CsKO (F-43m); DFT (PBE) (remark: without LO-TO splitting); highest-frequency Γ mode without LO–TO splitting: 143 1/cm
B3 AlP; DFT-LDA (remark: without LO-TO splitting); highest-frequency Γ mode without LO–TO splitting: 439 1/cm; vs lab value: zone-centre TO phonon = 54.6 meV, or 440 cm⁻¹ (300 K)
triclinic CoV$_2$O$_6$; PBE+U; ΔE$_f$: -2.1 eV atom⁻¹
trigonal intermetallic Ti$_2$TaW$_3$ (P3m1), ε$_{biax}$ = +0.8% in the (0001) plane; TPSS; DOS within ~0.2 eV of E$_F$: 1.074 states/eV per atom
rhombohedral titanium tungsten molybdenum carbide TiWMoC$_2$ (R3m); DFT (PBE); ΔE$_f$: -0.3 eV atom⁻¹
NaLaTi2O6 (I-42m), -1.2% biaxial strain in the (001) plane; MS2; strain energy E$_s$: 3.764 meV per atom; average of the two in-plane principal stresses (tension taken as positive): -4.226 GPa
trigonal intermetallic RuCu$_9$Al$_2$ (P$\bar{3}$m1), under 10 GPa; SevenNet-0 (machine-learned potential); atomic volume: 12 Å³ per atom
orthorhombic ordered Hf$_{0.25}$Zr$_{0.5}$Ti$_{0.25}$Si (Pmm2), under 8 GPa; DFT (PBE); DOS within ~0.2 eV of E$_F$: 0.460 states/eV per atom
tetragonal ordered PbZr$_{0.5}$Hf$_{0.5}$O$_3$ (P4/mmm); HSE06 hybrid DFT; computed smallest valence-to-conduction band gap at the same k-point: 3.518 eV
cubic Ta$_4$InTe$_4$Se$_4$ (F$\bar{4}$3m); PET-MAD-S 1.6 (machine-learned potential); Voigt–Reuss–Hill shear modulus: 14.18 GPa; Young's modulus (Voigt–Reuss–Hill average): 39.05 GPa; elastic stiffness constant C$_{11}$: 66.25 GPa; elastic stiffness constant C$_{12}$: 46.38 GPa; elastic stiffness constant C$_{44}$: 17.99 GPa; Poisson's ratio from the Hill-averaged bulk and shear moduli: 0.377
GeBi2Sb2Se7 (P3m1); PET-OMat-S (machine-learned potential) (remark: doubtful: it includes the strain energy of another functional's geometry); ΔE$_f$: -0.3 eV atom⁻¹
tetragonal CoPdGeSi (P4mm); DFT (PBEsol); ΔE$_f$: -0.4 eV atom⁻¹
Sb2S3, sheet, -2% biaxial strain in its plane; BLYP+D3; valence band maximum below the vacuum level: 5.9 eV
orthorhombic indium selenide InSe (Pnnm); DFT (PBEsol); atomic volume: 26 Å³ per atom
h-WO$_3$ (P6/mmm); HSE06@PBE; computed smallest valence-to-conduction band gap at the same k-point: 2.929 eV; vs lab value: WO3 (P21/c): smallest direct gap = 3.5 eV (direct optical gap, photoelectrochemical)
alpha-Si$_3$N$_4$, under 1.5 GPa; HSEsol; computed smallest valence-to-conduction band gap at the same k-point: 6.033 eV; vs lab value: Si3N4 (P31c) at ambient pressure: optical gap = 5.6 eV (powder, diffuse reflectance edge)
monoclinic chromium titanium sulfide Cr$_2$TiS$_4$ (C2/m), under uniaxial strain of +2% in the [001] direction; DFT (PBEsol); DOS within ~0.2 eV of E$_F$: 0.517 states/eV per atom; electron spin polarization in an energy window around E$_F$: 29.32 %; maximum local spin moment: 2.449 μB; strain energy E$_s$: 2.327 meV per atom; uniaxial normal stress (compression negative): 2.324 GPa
monoclinic indium gallium aluminum nitride InGa$_3$Al$_2$N$_6$ (Pm), uniaxially strained by +2% along [010], zero transverse strain; r2SCAN meta-GGA; strain energy E$_s$: 4.839 meV per atom; uniaxial normal stress (compression negative): 6.793 GPa
monoclinic ordered Hf$_{0.75}$Zr$_{0.25}$S$_{1.25}$Se$_{0.75}$ (Cm), ε$_{biax}$ = -0.5% in the (100) plane; PBE+D3(BJ) (remark: doubtful); electron band mass: 0.48 mₑ
rhombohedral indium gallium antimonide InGa$_6$Sb$_7$ (R3m), under uniaxial strain of -1% in the [11$\bar{2}$0] direction; PET-OMAD-S (machine-learned potential); strain energy E$_s$: 0.601 meV per atom; uniaxial normal stress (compression negative): -0.652 GPa
hcp Rb (P63/mmc); DFT (PBEsol); incompressibility: 3 GPa; vs lab value: Rb (Im-3m): bulk modulus = 3 GPa
ThCr2B6 (Immm), -1% uniaxial strain along [001]; r2SCAN meta-GGA; unit cell dimension a: 3.110 Å; unit cell dimension b: 6.572 Å; lattice parameter c: 8.258 Å; calculated density: 7.888 g/cm³; avg. NN distance r$_{NN}$: 1.947 Å; smallest first-neighbour distance of thorium: 2.830 Å; vs lab value: ThCr2B6 (Immm): a = 3.158, b = 6.591, c = 8.364 Å (diffraction, on the paper's own axes)
cubic Ti$_4$Ge$_3$C (P$\bar{4}$3m); DFT-LDA; DOS within ~0.2 eV of E$_F$: 0.786 states/eV per atom
tetragonal ordered Zr$_{0.5}$Hf$_{0.5}$N (P4/mmm); DFT (PBE); incompressibility: 260 GPa